Computed values

- Fe6CoPt5 in P4/mmm: EAM (force field) lowest zone-center optical phonon frequency (negative if imaginary) 64.61 cm^-1
- monoclinic ordered Bi$_{2}$S$_{1.5}$Te$_{1.5}$ in No. 12: PET-OMAD-S (machine-learned potential) (remark: doubtful: it includes the strain energy of another functional's geometry) ΔE$_{f}$ -0.27 eV per atom
- Sb2SSeTe in R3m, no. 160, (0001) in-plane biaxial strain of +0.75%: PBE+D3 average volume per atom 28.3 Å3/atom
- rhombohedral CdZrN$_{2}$ in No. 166: WC average electron effective mass 0.80 m0
- face-centered cubic iridium, at a pressure of 5 GPa: GFN1-xTB (tight binding) average volume per atom 14.9 Å3/atom; vs measured: Ir (Fm-3m) at ambient pressure: volume 14.15 Å³/atom (diffraction)
- trigonal ordered MoSe$_{0.5}$Te$_{1.5}$ in No. 156, -1.5% (0001) biaxial strain: PBE+D3(BJ) calculated lowest direct bandgap 0.999 eV
- hexagonal InScS$_{3}$ in No. 194: B3LYP calculated band gap E$_{g}$ 2.31 eV
- La2ScInO6 in Fm-3m: LAK average volume per atom 14.2 Å3/atom
- In4P2AsSb in R3m: MACE-MPA-0 (machine-learned potential) C44 17.56 GPa, VRH Poisson's ratio 0.330, Vickers hardness predicted by an empirical model 3.097 GPa, v$_{L}$ (polycrystal) 4.002 km/s, transverse elastic wave velocity in the polycrystal 2.018 km/s, Debye temperature from elastic constants 217.8 K
- hexagonal VWSe$_{4}$ in No. 187: DFT (LDA) (remark: doubtful: it includes the strain energy of another functional's geometry) ΔE$_{f}$ -0.66 eV per atom
- TiSTe, sheet: SevenNet-l3i5 (machine-learned potential) lowest zone-center optical phonon frequency (negative if imaginary) 89.38 cm^-1
- W2SSe3 in Pmn21, +3.6% shear strain between [100] and [010]: DFT (LDA) calculated lowest direct bandgap 1.203 eV
- trigonal tricadmium diphosphide in No. 164: DFT-PBEsol electronic DOS in a window of about ±0.2 eV centered on the Fermi energy 0.186 states/eV per atom, C11 97.76 GPa, C12 71.27 GPa, C13 46.26 GPa, C33 101.8 GPa, C44 6.37 GPa
- tetragonal Bi$_{2}$Sr$_{2}$MgCu$_{2}$O$_{8}$ in No. 139: PBE+D3 (remark: doubtful: it includes the strain energy of another functional's geometry) ΔE$_{f}$ -1.59 eV per atom
- GeSb2S4, sheet: PBE0@PBE calculated band gap E$_{g}$ 1.11 eV
- GeSnO4 in Pmn21: PBE0@PBE calculated band gap E$_{g}$ 3.51 eV